First-principles data

At the r²SCAN level, MgYCr3O8 (space group Cm) shows a highest spin magnetic moment among all atomic sites of 2.810 μ_B.
According to PBEsol, MgInB2C2 (space group Pmm2) has an average volume per atom of 11.6 Å3/atom.
At the HSE06 level, HfTiO4 (space group I-4m2) (+1% strain applied along the [001] axis) shows a computed band-gap energy of 3.78 eV. In experiments on HfTiO4 (orthorhombic, Pbcn), the optical gap is 3.42 eV (film, annealed, indirect allowed transition, XPS Hf:Ti 0.38:0.62, optical absorption).
According to r²SCAN, Pb2SSe (space group P4/nmm) (biaxially strained by -0.75% in the (001) plane) has a conduction-band effective mass of 0.16 mₑ.
At the PBEsol level, Li2NiAlO4 (space group C2/m) (+1.5% (001) biaxial strain, out-of-plane dimension fixed) shows an average nearest-neighbor distance ⟨dNN⟩ of 1.938 Å, a shortest center-to-vertex distance in the Ni coordination polyhedron of 1.918 Å and a distance from nickel to the furthest atom in its first coordination sphere of 1.986 Å.
At the LDA level, TaWCo6 (space group P-6m2) shows an average volume per atom of 11.1 Å3/atom.
At the revTPSS level, Mg3Mn4O7 (space group Immm) (biaxially strained by -2.4% in the (100) plane) shows a magnetic moment per atom of 1.36 μB/atom.
At the MACE-MPA-0 (machine-learned potential) level, MgMnTe2 (space group Cm) shows a Debye temperature ΘD from the average sound velocity of 176.6 K.
At the PBEsol level, alpha-quartz GeO2 (space group P3221) (+3% biaxial strain in the (0001) plane, other dimensions held) shows a low-frequency dielectric constant of 6.2. Measurements on unstrained GeO2 (P42/mnm) find a static permittivity of 14.5 (single crystal, in the basal plane, infrared reflectance).
According to rev-vdW-DF2, FeVN2Cl2 (space group P-6m2) (+2% strain applied along the [1-100] axis) has a density of states within about 0.2 eV of the Fermi energy of 0.453 states/eV per atom, a spin polarization near the Fermi level of 18.86 %, a highest spin magnetic moment among all atomic sites of 3.406 μ_B, a strain energy Es of 2.746 meV per atom and a uniaxial stress (+ tensile, − compressive) of 2.981 GPa.
At the rev-vdW-DF2 level, SnGe3S4 (space group Pm) (on the lattice of SnGe3Se4) shows a conduction-band effective mass of 0.34 mₑ.
According to PBEsol, Ga2Al2AsSb3 (space group R3m) has a heat of formation of -0.14 eV per atom.
According to LDA, V2N (space group P-3m1) has a min. optical phonon freq. at Γ (imag. as negative) of 240.0 1/cm.
According to PBE, a sheet of BiSbSe3 (+1.5% biaxial strain in its plane) has a conduction-band effective mass of 0.11 mₑ.
At the HSEsol level, orthorhombic LaScO3 (biaxially strained by -2% in the (001) plane) shows a computed band-gap energy of 5.75 eV. Experiment gives unstrained LaScO3 (Pnma) a band gap of 6.0 eV (onset of optical conductivity).
According to PW91, NbAs (space group P-6m2) has a computed band-gap energy of 0.00 eV. In experiments on NbAs (I41md), the band gap is 0 eV (a metal, no gap).
According to PBEsol, La4Y2O9 (space group C2/m) (at 10 GPa) has a computed band-gap energy of 3.68 eV.
At the WC level, SnSeN2S (space group I-4m2) (+1% strain applied along the [110] axis) shows an average volume per atom of 16.2 Å3/atom.
According to PET-OMat-S (machine-learned potential), CoCu4 (space group P-1) has a heat of formation of 0.13 eV per atom.
According to PET-OMAD-S (machine-learned potential), a 2D form of GeTe (remark: without LO-TO splitting) has a highest Γ-point phonon frequency of 184 1/cm.
According to PBE+D3(BJ), ReSSe (space group R3m) (remark: without LO-TO splitting) has a highest Γ-point phonon frequency of 365 1/cm.
According to PBE, PbSnO2 (space group R3m) has a min. optical phonon freq. at Γ (imag. as negative) of 55.33 1/cm and a mean electronic dielectric constant ε∞ of 10.11.
According to rSCAN, Sc2InGaO6 (space group P-6m2) (remark: doubtful: it includes the strain energy of another functional's geometry) has a heat of formation of -2.85 eV per atom.
At the PBEsol level, scheelite SrWO4 (space group I41/a) (pressurized to 5 GPa) shows an a-axis lattice constant of 5.317 Å, a c lattice constant of 11.52 Å, a density of 6.842 g/cc, an average nearest-neighbor distance ⟨dNN⟩ of 1.901 Å, a shortest center-to-vertex distance in the O coordination polyhedron of 1.782 Å and a distance from oxygen to the furthest atom in its first coordination sphere of 1.782 Å. In experiments on SrWO4 (scheelite, I41/a) at ambient pressure, a = 5.408, c = 11.932 Å and the density is 6.35 g/cm³ (calculated from X-ray cell).